{"formula": "CuNi5", "sg": "No. 187", "case": "under biaxial strain of +1.5% in the (0001) plane", "xc": "MEAM (force field)", "volume [Å³ per atom]": 11}
{"formula": "Ag5AlPd3", "sg": "No. 44", "case": "under biaxial strain of -2.4% in the (010) plane", "xc": "EAM (force field)", "volume [Å³ per atom]": 16}
{"formula": "Co4MoPt", "sg": "No. 216", "xc": "PBEsol", "volume [Å³ per atom]": 12}
{"formula": "C8H20AsLiO4", "sg": "No. 15", "xc": "rVV10", "remark": "doubtful: two programs disagree under rVV10", "volume [Å³ per atom]": 9}
{"formula": "Pd3V", "sg": "No. 221", "xc": "MEAM (force field)", "volume [Å³ per atom]": 14, "lab value": "Pd3V (I4/mmm): volume 14.34 Å³/atom (diffraction)"}
{"formula": "SeTi", "sg": "No. 187", "xc": "PET-OMat-S (machine-learned potential)", "volume [Å³ per atom]": 17, "lab value": "SeTi (P63/mmc): volume 17.06 Å³/atom (diffraction)"}
{"formula": "Ag2Cu3", "sg": "No. 166", "xc": "r2SCAN", "volume [Å³ per atom]": 14}
{"formula": "Br6CsPSn", "sg": "No. 149", "xc": "r2SCAN", "volume [Å³ per atom]": 41}
{"formula": "Si3Sr4Zn", "sg": "No. 25", "xc": "PBEsol", "volume [Å³ per atom]": 28}
{"formula": "C30H18", "sg": "C2/c", "case": "at 8 GPa", "xc": "HSE06+D3", "volume [Å³ per atom]": 8, "lab value": "C30H18 (C2/c) at ambient pressure: volume 10.65 Å³/atom (296 K, diffraction)"}
{"formula": "HfMoTe6V", "sg": "No. 156", "xc": "r²SCAN+rVV10", "volume [Å³ per atom]": 27}
{"formula": "Ag4InMn3", "sg": "No. 139", "xc": "MACE-MPA-0 (machine-learned potential)", "remark": "not the ground state", "volume [Å³ per atom]": 18}
{"formula": "WCoCu4", "sg": "F-43m", "xc": "PBEsol", "volume [Å³ per atom]": 12}
{"formula": "CsSnI2Br", "sg": "Pmmm", "xc": "PET-MAD-S 1.6 (machine-learned potential)", "volume [Å³ per atom]": 44}
{"formula": "C4Nb2TaTi", "sg": "No. 156", "xc": "MACE-MPA-0 (machine-learned potential)", "volume [Å³ per atom]": 13}
{"formula": "CaGa6Ni", "sg": "No. 123", "xc": "optPBE-vdW", "volume [Å³ per atom]": 19}